Simulation summary

| Crystal | Space group | System | Method | Remark | Result | experimental value |
|---|---|---|---|---|---|---|
| CuAuTe₂ | P3m1, trigonal | - | PBEsol | - | mean ρ0 × λ over crystal directions 13.13 10⁻¹⁶ Ω m²; in-plane ρ0 × λ (⊥ c) 11.89 10⁻¹⁶ Ω m²; bulk resistivity × MFP, c direction 16.60 10⁻¹⁶ Ω m²; Poisson's ratio (Voigt–Reuss–Hill average) 0.435; longitudinal sound speed in the polycrystalline material 3.038 km/s; polycrystalline transverse sound velocity 1.028 km/s | - |
| TiPtZn | P3̄m1, trigonal | - | PBEsol | without LO-TO splitting | highest phonon wavenumber at q = 0 (without LO–TO splitting) 278 cm^-1 | - |
| Li₃MoO₃F₃ | R3, rhombohedral | P = 4.5 GPa | HSE06 | - | calculated minimum direct band gap 5.785 eV | - |
| Ra₂Be₄As₃P | Amm2, orthorhombic | - | PBEsol | - | polycrystalline transverse sound velocity 2.693 km/s; Debye temperature ΘD from the average sound velocity 329.4 K | - |
| S | C2/m | - | rVV10 | - | softest optical mode frequency at q = 0 (negative if unstable) 28.69 cm^-1 | - |
| MnCo₄Ga₃ | R3̄m, rhombohedral | biaxially strained by -3.6% in the (0001) plane, cell otherwise fixed | HSE06 | - | calculated electronic band gap 0.0 eV | - |
| L12 Au₃Ni | - | - | EAM (force field) | - | softest optical mode frequency at q = 0 (negative if unstable) 82.92 cm^-1 | - |
| SrPbNb₂O₈ | C2/m, monoclinic | - | r2SCAN | - | E_form -2.4 eV/atom | - |
| In₂B₅N₆P | R3m, rhombohedral | - | LDA | - | mean density of states in a window of roughly ±0.4 eV centred on EF 0.172 states/eV per atom | - |
| RhCu₄Al₅ | P4/m, tetragonal | - | WC | - | calculated electronic band gap 0.0 eV | - |
| MoP | P-6m2 | +0.8% uniaxial strain along [1-100] | PBEsol | - | mean atomic volume 14 A^3/atom | unstrained MoP (P-6m2): volume = 14.35 Å³/atom (diffraction) |
| CsAgC₂ | P4/mmm, tetragonal | - | PET-OMat-S (machine-learned potential) | - | mean atomic volume 32 A^3/atom | - |